Simulation summary

Li₃AuN₄ [R3̄m, rhombohedral] by r2SCAN → computed band gap 0.0 eV
Cs₂RbCu₃P₂ [R3̄m, rhombohedral] by r2SCAN → volume 28 Å³ per atom
BaS2 [I4/mcm] by r2SCAN → density 4.02 g/cm³, energy above competing phases 31 meV/atom, cohesive energy 4.29 eV/atom [measured: BaS2 (YbS2 type, C2/c): density = 3.84 g/cm³ (single crystal, X-ray density, X-ray diffraction)]
LiBeSi [P6₃/mmc, hexagonal] by PBEsol → volume 12 Å³ per atom
rhombohedral BiI3 [R-3] by DD-r2SCANH with spin-orbit coupling → excess of the least direct gap over the band gap by DD-r2SCANH 0.09 eV
RuBe3 [P63/mmc] by r2SCAN → net magnetic moment 0.0 μB per atom
2H-WSe₂ by r2SCAN → density-of-states mass of the electrons 1.65 mₑ, electron mass in the lightest direction 0.47 mₑ, electron mass in the heaviest direction 0.53 mₑ, electrons' distance to the next band at their edge 0.88 eV, density-of-states mass of the holes in r2SCAN 0.85 mₑ, hole mass in the lightest direction 0.77 mₑ [measured: WSe2 (monolayer, P63/mmc): hole mass = 0.45 m_e (monolayer, temperature dependence of Shubnikov-de Haas oscillation amplitude)]
Cu₂HgI₄ [I4̄, tetragonal] by r2SCAN+D4, averaged at 300 K → mean hole mass 1.18 mₑ